First-principles data

Fe3Co2 (R-3m), transition: Curie by PBE linear response, Monte Carlo → TC from linear-response Jij 1818 K
KCaH3 (Pnma) by DFT (r2SCAN) → ΔEf -0.49 eV per atom
Ba4Fe3O7 (Imm2) by r2SCAN+U → largest atom-resolved magnetic moment 3.37 Bohr magnetons, saturation magnetic polarisation Js 0.00 T, energetic preference for ferromagnetism over the lowest-lying alternative ordering -43 meV per magnetic atom
KMoCl4 (P-1) by r2SCAN+rVV10 → largest atom-resolved magnetic moment 1.76 Bohr magnetons, saturation magnetic polarisation Js 0.00 T, energetic preference for ferromagnetism over the lowest-lying alternative ordering -224.2 meV per magnetic atom
CrSBr (P42/mmc) by DFT (PBE) → theoretical minimum direct band gap 0.60 eV [measured: CrSBr (FeOCl-type layered, Pmmn): band gap = 1.54 eV (scanning tunnelling spectroscopy)]
LiCo5 (C2/m) by DFT (r2SCAN) → magnetic moment 1.54 μ_B/atom
Mn5FeGa2 (P-4m2) by r2SCAN+rVV10 → crystallographic density Dx 7.57 g/cc, cohesion energy 3.70 eV per atom, DOS at EF 0.466 per eV per atom
LiCaF3 (Pnma), start: r²SCAN by GW (G0W0@r2SCAN) → theoretical band gap 12.76 eV